First-principles data

Task: estimate the DFT-LDA result for NiPt [P-6m2].
Answer: mean atomic volume 13 Å³ per atom

Task: estimate the revTPSS result for tetragonal TiRh ((110) biaxial strain, ε = -3%).
Answer: mean atomic volume 14 Å³ per atom
Experimentally, unstrained TiRh (P4/mmm) has a volume of 14.60 Å³/atom (diffraction).